Calculated properties

zinc diarsenide (P2<sub>1</sub>/c, no. 14) (r2SCAN-optimized structure) was studied in DFT-HSE06, where its calculated E<sub>g</sub> equals 0.94 eV. In the lab, ZnAs2 (P21/c) shows a band gap of 0.98 eV (300 K, exciton line in transmission plus binding energy).